Calculated properties

rhombohedral LaGaO3 by DFT-HSE06 => calculated widest gap near the Fermi level 5.496 eV, calculated gap between filled and empty levels 5.496 eV [experiment: LaGaO3 (orthorhombic perovskite, Pnma): band gap 4.4 eV]
MgHg4Te5 in Cm, Al on the Hg site (Al_Hg) (site 3 of 4), 1 in 12 by DFT-HSE06 => calculated widest gap near the Fermi level 0.335 eV, calculated gap between filled and empty levels 0.000 eV
KLi6BiO6 in R-3m, neutral O vacancy (V_O), 28-atom cell by HSE12s => calculated widest gap near the Fermi level 2.000 eV, calculated gap between filled and empty levels 2.000 eV
In3GaP4 in P-4m2 by DFT-HSE06 => calculated widest gap near the Fermi level 1.550 eV, calculated gap between filled and empty levels 1.550 eV [experiment: In0.75Ga0.25P (P63mc): band gap 1.6 eV (nanostructure, 10 K, photoluminescence assigned to band-to-band emission)]
Sr3GeN3 in R-3, neutral Sr vacancy (V_Sr), 28-atom cell by DFT-HSE06 => calculated widest gap near the Fermi level 0.658 eV, calculated gap between filled and empty levels 0.658 eV
Ga5Al2P5As2 in Cm, neutral P vacancy (V_P) (site 4 of 5), 28-atom cell by DFT-r2SCAN => calculated widest gap near the Fermi level 0.654 eV, calculated gap between filled and empty levels 0.000 eV
Al5P2Sb3 in Imm2, neutral Sb-on-Al antisite (Sb_Al) (next to 1 P and 3 Sb), 30-atom cell by DFT-HSE06 => calculated widest gap near the Fermi level 0.385 eV, calculated gap between filled and empty levels 0.385 eV
Tl2Cr2PbO8 in R-3m, Co substituting for Cr, 1 in 4 by DFT-HSE06 (remark: doubtful: the run may have ended in a false, metastable or unconverged electronic or spin state) => calculated widest gap near the Fermi level 1.684 eV, net spin moment of the cell 0.500 μB, largest spin moment on one atom 0.106 μB
Pb2Ti3O8 in P-1, Sb on the Pb site (Sb_Pb), 1 in 4 by M06-SX (remark: doubtful) => calculated widest gap near the Fermi level 1.936 eV
In5Al3P2As6 in Cm, Te substituting for P (next to 2 Al and 2 In), 1 in 4 by DFT-HSE06 => calculated widest gap near the Fermi level 0.995 eV, calculated gap between filled and empty levels 0.000 eV
Zn6S4SeTe in Cm, neutral Zn vacancy (site 2 of 6), 36-atom cell by B3LYP => calculated widest gap near the Fermi level 1.671 eV, calculated gap between filled and empty levels 1.671 eV
AgNb3O8 in Cm, S substituting for O (site 7 of 8), 4.17% S by r2SCAN+rVV10 => calculated widest gap near the Fermi level 2.131 eV, calculated gap between filled and empty levels 2.131 eV
AgAlO2 in P63/mmc, Au substituting for Ag, 1 in 8 by vdW-DF3-opt2 => calculated widest gap near the Fermi level 1.215 eV, calculated gap between filled and empty levels 1.215 eV [experiment: undoped AgAlO2 (orthorhombic β, Pna21): band gap 2.95 eV]
W3MoS3Se5 in Pm, As substituting for Se (site 5 of 5), 1 in 20 by rVV10 => calculated widest gap near the Fermi level 0.754 eV, calculated gap between filled and empty levels 0.000 eV
Tl2PdCl3Br in Amm2, Pb on the Tl site (Pb_Tl), 1 in 8 by DFT-PBEsol => calculated widest gap near the Fermi level 0.619 eV, calculated gap between filled and empty levels 0.000 eV
CdZn3Se4 in R3m by DFT-HSE06 => calculated widest gap near the Fermi level 1.894 eV, calculated gap between filled and empty levels 1.894 eV [experiment: CdZn3Se4 (alloy, F-43m): band gap 2.46 eV (film, 15 K, photoluminescence)]
Ag3AsO4 in P-1, neutral O vacancy (V_O) (site 2 of 4), 32-atom cell by r2SCANh => calculated widest gap near the Fermi level 1.765 eV, calculated gap between filled and empty levels 1.765 eV [experiment: undoped Ag3AsO4 (P-43n): band gap 1.55 eV (powder, diffuse reflectance)]
InGa4As4Sb in Imm2, Te on the Sb site (Te_Sb), 1 in 5 by DFT-HSE06 => calculated widest gap near the Fermi level 0.575 eV, calculated gap between filled and empty levels 0.000 eV
K2Na2SSe in P4mm, As on the S site (As_S), 1 in 4 by DFT-HSE06 => calculated widest gap near the Fermi level 1.730 eV, calculated gap between filled and empty levels 0.000 eV, net spin moment of the cell 1 μB
Mg3Cd3Se2Te4 in P3m1, In on the Mg site (In_Mg) (site 2 of 3), 1 in 9 by DFT-HSE06 => calculated widest gap near the Fermi level 1.379 eV, calculated gap between filled and empty levels 0.000 eV
Ca2Sb2O7 in Imma, Sn substituting for Sb (site 1 of 2), 1 in 8 by DFT-r2SCAN => calculated widest gap near the Fermi level 2.691 eV, calculated gap between filled and empty levels 0.000 eV [experiment: undoped Ca2Sb2O7 (Imma): band gap 4.02 eV]
MgPb4S5 in C2/m, Sb on the Pb site (Sb_Pb) (site 1 of 2), 1 in 12 by DFT-HSE06 => calculated widest gap near the Fermi level 0.465 eV, calculated gap between filled and empty levels 0.000 eV
chalcopyrite ZnSiN2, Mg on the Zn site (Mg_Zn), 1 in 10 by SOGGA11 => calculated widest gap near the Fermi level 3.084 eV, calculated gap between filled and empty levels 3.084 eV
coesite (SiO2) by DFT-PBEsol => calculated widest gap near the Fermi level 5.587 eV, calculated gap between filled and empty levels 5.587 eV [experiment: SiO2 (quartz, P3121): band gap 9.3 eV (single crystal, 298 K, indirect)]
H2Ti6O13 in C2/m, neutral O vacancy (site 6 of 7), 42-atom cell by GFN1-xTB (tight binding) => calculated widest gap near the Fermi level 1.508 eV, calculated gap between filled and empty levels 0.556 eV
Zn2SSe in Cm by DFT-HSE06 => calculated widest gap near the Fermi level 2.746 eV, calculated gap between filled and empty levels 2.746 eV
Rb3NiO2 in P4_12_12 by DFT-HSE06 => calculated widest gap near the Fermi level 2.362 eV, calculated gap between filled and empty levels 2.362 eV, largest spin moment on one atom 0.938 μB
GeBi2Te4 in R-3m, Ca on the Bi site (Ca_Bi), 12.5% Ca by DFT-HSE06 => calculated widest gap near the Fermi level 1.106 eV, calculated gap between filled and empty levels 0.000 eV [experiment: undoped GeBi2Te4 (R-3m): band gap 0.2 eV]
MgB4 in Pnma, Sc on the Mg site (Sc_Mg), 1 in 8 by DFT-HSE06 => calculated widest gap near the Fermi level 0.238 eV, calculated gap between filled and empty levels 0.000 eV
SrInClBr2 in P2_1/m, neutral In-on-Br antisite (In_Br) (4-fold site), 30-atom cell by DFT-HSE06 (remark: doubtful: the cell, or its vacuum, may be too small for this result) => calculated widest gap near the Fermi level 1.027 eV, calculated gap between filled and empty levels 0.605 eV
SnSi5N8 in Pm, B on the Si site (B_Si) (site 5 of 5), 1 in 10 by DFT-HSE06 => calculated widest gap near the Fermi level 2.720 eV, calculated gap between filled and empty levels 1.100 eV, net spin moment of the cell 1 μB, largest spin moment on one atom 0.548 μB
calcium titanate-type MgAl2O4, S on the O site (S_O) (next to 4 Al), 4.17% S by DFT-HSE06 => calculated widest gap near the Fermi level 6.105 eV, calculated gap between filled and empty levels 6.105 eV